Simulation summary

Task: estimate the DFT-HSE06 result for Li2ZnSnSe4 (space group Pc).
Answer: lattice constant a 6.727 Å, b 7.073 Å, lattice parameter c 10.728 Å and lattice angle β 128.82 deg
Measurements on Li2ZnSnSe4 (Pc) find a = 6.685, b = 7.03 Å (single crystal, 296 K, single-crystal X-ray diffraction, on the paper's own axes).

Q: What does rev-vdW-DF2 give for gray antimony (Sb)?
A: The lattice constant a is 4.368 Å and the lattice parameter c is 11.368 Å.
As measured, Sb (R-3m) has a = 4.307, c = 11.273 Å (rhombohedral, hexagonal axes).

Task: estimate the BLYP result for PdTe2 (space group P-3m1).
Answer: lattice constant a 4.180 Å and lattice parameter c 5.621 Å
Measurements on PdTe2 (P-3m1) find a = 4.037, c = 5.126 Å (Cd(OH)2 type, 293 K, X-ray powder diffraction).

Q: What does SCAN give for A15 IrV3 (space group #223)?
A: The lattice constant a is 4.734 Å.
Experiment gives it a = 4.785 Å (Cr3Si type).

Task: estimate the RPBE result for NiCeC2 (space group #38).
Answer: lattice constant a 3.869 Å, b 4.569 Å and lattice parameter c 6.070 Å
As measured, it has a = 3.876, b = 4.548, c = 6.161 Å (orthorhombic NiCeC2 type, 300 K, neutron powder diffraction, on the paper's own axes).

Task: estimate the revTPSS result for In2La2BaSe7 (space group #55).
Answer: lattice constant a 12.150 Å, b 12.890 Å and lattice parameter c 4.221 Å

Q: What does DFT-r2SCAN give for RuO2 (ruthenia) (space group #136)?
A: The lattice constant a is 4.497 Å and the lattice parameter c is 3.110 Å.
In experiments on it, a = 4.497, c = 3.105 Å (powder).

Task: estimate the LAK result for half-Heusler CoHfSb.
Answer: lattice constant a 6.109 Å
Measurements on CoHfSb (F-43m) find a = 6.038 Å.

Task: estimate the SCAN result for perovskite potassium trifluorocuprate(II) (space group #140).
Answer: lattice constant a 5.792 Å and lattice parameter c 7.812 Å
In the lab, KCuF3 (I4/mcm) shows a = 5.855, c = 7.846 Å (tetragonal perovskite, 295 K).

Task: estimate the RPBE result for In4Te3 (tetraindium tritelluride) (space group #58).
Answer: lattice constant a 13.332 Å, b 16.898 Å and lattice parameter c 4.542 Å
Experiment gives it a = 12.756, b = 15.63, c = 4.441 Å (diffraction, on the paper's own axes).

Task: estimate the DFT-PBE result for TlCl (thallium monochloride) (space group #221).
Answer: lattice constant a 3.900 Å
In the lab, it shows a = 3.83 Å (CsCl type, 298 K).

Q: What does rev-vdW-DF2 give for Mn5Si3O12 (space group Ia-3d)?
A: The lattice constant a is 11.825 Å.
In experiments on it, a = 11.85 Å (diffraction).

Task: estimate the DFT-r2SCAN result for wurtzite beryllium monoxide.
Answer: lattice constant a 2.692 Å and lattice parameter c 4.372 Å
Experimentally, BeO (P63mc) has a = 2.698, c = 4.377 Å (alpha, 298 K).

Q: What does optB86b-vdW give for L21 AlZrPd2?
A: The lattice constant a is 6.421 Å.
When it is measured, a = 6.406 Å (L2_1 Heusler, polycrystal, powder XRD).

Task: estimate the BLYP result for Be4B (tetraberyllium boride) (space group #129).
Answer: lattice constant a 3.360 Å and lattice parameter c 7.002 Å
In the lab, it shows a = 3.365, c = 7.05 Å (tetragonal).

Task: estimate the vdW-DF2 result for InF3 (indium trifluoride) (space group #167).
Answer: lattice constant a 5.357 Å and lattice parameter c 14.966 Å
Experiment gives it a = 5.41, c = 14.377 Å (diffraction).

Task: estimate the DFT (LDA) result for 2MC-Sb5O7I.
Answer: lattice constant a 6.601 Å, b 12.308 Å, lattice parameter c 13.157 Å and lattice angle β 121.38 deg

Q: What does DFT-PBE give for MnSn2 (space group I4/mcm)?
A: The lattice constant a is 6.671 Å and the lattice parameter c is 5.428 Å.
In experiments on MnSn2 (I4/mcm), a = 6.66 Å (tI12).

Q: What does DFT-HSE06 give for SrTa2O6 (space group Pnma)?
A: The lattice constant a is 11.045 Å and the b is 7.626 Å.
In experiments on SrTa2O6 (Pnma), a = 11.013, b = 7.632, c = 5.621 Å (diffraction, on the paper's own axes).

Task: estimate the revPBE result for LiIn (space group Fd-3m).
Answer: lattice constant a 6.981 Å
Experiment gives it a = 6.792 Å (Zintl phase).

Task: estimate the B3LYP result for CsGeB3O7 (space group #33).
Answer: lattice constant a 9.681 Å, b 10.383 Å and lattice parameter c 7.084 Å
Experimentally, it has a = 9.542, b = 9.823, c = 7.009 Å (293 K, diffraction, on the paper's own axes).

Q: What does rev-vdW-DF2 give for PtGd (space group #62)?
A: The lattice constant a is 7.123 Å, the b is 4.496 Å and the lattice parameter c is 5.608 Å.
In the lab, it shows a = 7.164, b = 4.458, c = 5.574 Å (diffraction, on the paper's own axes).

Task: estimate the HSEsol result for PtTe (space group #166).
Answer: lattice constant a 3.946 Å and lattice parameter c 19.745 Å
As measured, PtTe (R-3m) has a = 3.953, c = 19.794 Å (single crystal, 200 K, single-crystal X-ray diffraction).

Q: What does BEEF-vdW give for ZrAu2 (space group I4/mmm)?
A: The lattice constant a is 3.614 Å and the lattice parameter c is 8.948 Å.
In the lab, it shows a = 3.544, c = 8.732 Å (MoSi2 type).

Task: estimate the DFT-PBEsol result for γ′-tetrairon mononitride (space group #221).
Answer: lattice constant a 3.685 Å
Measurements on it find a = 3.795 Å (antiperovskite, bulk).

Task: estimate the AM05 result for β-iron(II) sulphate.
Answer: lattice constant a 8.730 Å, b 6.685 Å and lattice parameter c 4.851 Å
As measured, FeSO4 (Pnma) has a = 8.704, b = 6.801, c = 4.787 Å (293 K, diffraction, on the paper's own axes).

Q: What does SCAN give for CrSi (chromium monosilicide) (space group #198)?
A: The lattice constant a is 4.609 Å.
In the lab, CrSi (P213) shows a = 4.629 Å (B20 (FeSi type), X-ray diffraction).

Q: What does DFT-PBE give for wurtz-stannite CdLi2GeS4?
A: The lattice constant a is 7.838 Å, the b is 6.904 Å and the lattice parameter c is 6.456 Å.
Experiment gives it a = 7.737, b = 6.85, c = 6.369 Å (single crystal, 295 K, single-crystal X-ray diffraction, on the paper's own axes).

Q: What does DFT-HSE06 give for WOCl4 (tungsten tetrachloride oxide) (space group #79)?
A: The lattice constant a is 9.574 Å.
In the lab, it shows a = 8.48, c = 3.995 Å (crystal structure determination).

Q: What does PBE0 give for CsLiSO4 (lithium caesium sulphate) (space group #62)?
A: The lattice constant a is 8.839 Å, the b is 5.471 Å and the lattice parameter c is 9.589 Å.
When CsLiSO4 (Pnma) is measured, a = 8.82, b = 5.456, c = 9.456 Å (diffraction, on the paper's own axes).

Task: estimate the SCAN result for Na6Si3OS8 (space group P21/c).
Answer: lattice constant a 6.757 Å, b 14.253 Å, lattice parameter c 17.397 Å and lattice angle β 112.31 deg

Task: estimate the PBE0 result for PbB4O7 (lead tetraborate) (space group #31).
Answer: lattice constant a 10.861 Å, b 4.455 Å and lattice parameter c 4.244 Å
In the lab, PbB4O7 (Pmn21) shows a = 10.86, b = 4.463, c = 4.251 Å (293 K, diffraction, on the paper's own axes).